* L12 VRh₃: r²SCAN average volume per atom 13.4 Å³/atom; vs experiment: volume = 13.55 Å³/atom (diffraction)
* In2Ga3AlAs6 (P1): r2SCAN+rVV10 average volume per atom 24.2 Å³/atom
* Nb2VN3 (P-62m): r²SCAN average volume per atom 10.1 Å³/atom
* Ti₃Au₂C₂ (#166): r²SCAN average volume per atom 13.4 Å³/atom
* MgNi₂O₃ (#71): HSE06 average volume per atom 9.1 Å³/atom
* V₇S₁₃ (#147): r²SCAN average volume per atom 18.1 Å³/atom
* LuAg₃Sb₂S₆ (#146): r2SCAN+rVV10 average volume per atom 25.7 Å³/atom
* YSc2Ru5Si (R-3m): r²SCAN average volume per atom 16.4 Å³/atom